First-principles data

Calculations on a Ni2ScLuSb2(11-20) slab (R3m, No. 160) (4.3 Å slab) with PBEsol yield an electron affinity (EA) of 3.4 eV. With PBEsol, we obtain for a neutral S vacancy in a sheet of H2Al2SO3 (supercell size: 32 atoms) (remark: doubtful) an electron affinity (EA) of 1.2 eV. With HSEsol, we obtain for an ordered Mg0.2Zn0.8S(11-20) slab (R3m, No. 160) (3.9 Å slab) an electron affinity (EA) of 2.8 eV. Calculations on a silver indium ditelluride(11-20) slab (R3m, No. 160) (9.3 Å slab) with LDA yield an electron affinity (EA) of 4.7 eV. With PBE, we obtain for an ordered Sc0.75In0.25N(110) slab (P4/mmm, No. 123) (11.3 Å slab) an electron affinity (EA) of 3.0 eV. Calculations on an AlGa3P3As(010) slab (Cm, No. 8) (7.9 Å slab) with HSE06@PBE yield an electron affinity (EA) of 3.8 eV. When InP (zincblende, F-43m) is measured, the electron affinity is 4.38 eV. Calculations on a WZ indium(III) phosphide(10-10) slab (3.6 Å slab) with PBE yield an electron affinity (EA) of 3.8 eV. Calculations on the (100) surface of Al2Ga3P5 (I-4m2) (3.9 Å film) with PBE yield an electron affinity (EA) of 3.7 eV. Experiment gives ZnTe (zincblende, F-43m) an electron affinity of 3.53 eV (300 K). With PBE, we obtain for the (110) surface of ZnTe (F-43m) (8.6 Å film) an electron affinity (EA) of 3.2 eV. With r²SCAN+rVV10, we obtain for the (100) surface of Ca4P2O (I4/mmm) (11.3 Å film) an electron affinity (EA) of 2.7 eV. With PBEsol, we obtain for a 3R-CuLaO2(11-20) slab (5.7 Å slab) an electron affinity (EA) of 1.6 eV. With HSE06, we obtain for a 2D slab of zirconium trisulphide an electron affinity (EA) of 4.5 eV. Calculations on the (100) surface of Mg5Se2Te3 (C2/m) (4.6 Å film) with PBEsol yield an electron affinity (EA) of 4.2 eV. With PBE+D3(BJ), we obtain for the (101) surface of defect stannite ZnIn2Se4 (I-42m) (10.5 Å film) an electron affinity (EA) of 4.7 eV. Calculations on a 2D slab of BiSbTeSe2 with SCAN (remark: doubtful) yield an electron affinity (EA) of 5.2 eV. With SCAN, we obtain for a 2D slab of ordered GaTe0.5Se0.5 (R3m, No. 160) (3L) (remark: doubtful) an electron affinity (EA) of 3.8 eV.